Formula & Space group & measured & Functional & Result \\
\hline
Dy$_2$Fe$_{14}$Al$_3$(21-31) slab & #166 & - & r2SCAN & surface energy γ 1.9 J/m^2 \\
ordered Hf$_{0.5}$Zr$_{0.5}$B$_2$ & #47 & - & r2SCAN & bulk modulus K 250 GPa \\
Ti$_2$MoIn(111) slab & #225 & - & r2SCAN & work function 4.0 eV \\
Ti5Sn5O14 & P1 & - & PBEsol & shear modulus of elasticity 31 GPa; Young's modulus 78 GPa \\
PrCuAsO & #129 & - & HSE06 & V/N 18 Å³/atom \\
L21 Pd$_2$HfAl & - & - & r2SCAN & magnetic moment per atom 0.0 μB per atom \\
RbSbB2O6 & Pmn21 & RbSbB2O6 (Cc): volume = 12.67 Å³/atom (293 K, diffraction) & HSE06+D3 & V/N 13 Å³/atom \\
MgSbF$_5$(001) slab & #62 & - & r2SCAN & surface energy γ 0.2 J/m^2 \\